DFT results

formula & symmetry & method & mean atomic volume [Å3/atom] & lab value \\
\hline
tetragonal Li$_2$CuAuO$_4$ & P4$_2$/mnm, no. 136 & r2SCAN & 10.7 & - \\
LaMnGe2 & Cmcm & r2SCAN & 21.3 & - \\
orthorhombic VCo$_5$Pt$_2$ & Pmmn, no. 59 & r2SCAN & 12.2 & - \\
tetragonal BaCaCo$_2$O$_5$ & P4mm, no. 99 & r²SCAN+U & 12.4 & - \\
tetragonal LiOH & P4/nmm, no. 129 & PBE & 9.8 & volume = 9.08 Å³/atom (diffraction) \\
tetragonal LiIn$_2$PS$_2$ & I-4m2, no. 119 & r²SCAN+rVV10 & 23.4 & - \\
CoFeF6 & P-1 & r²SCAN+U & 13.5 & - \\
cubic Li$_4$CoCl$_6$F & F-43m, no. 216 & r2SCAN & 20.3 & - \\
cubic Ag$_3$Sb & Pm-3m, no. 221 & r2SCAN & 19.3 & Ag3Sb (Pmm2): volume = 18.69 Å³/atom (diffraction) \\
monoclinic P$_4$Se$_4$ & C2/c, no. 15 & r²SCAN+D4 & 25.8 & - \\
tetragonal Lu$_2$MgGa$_2$ & P4/mbm, no. 127 & r2SCAN & 21.6 & - \\
monoclinic RbSbAs & C2/m, no. 12 & r²SCAN+rVV10 & 35.0 & - \\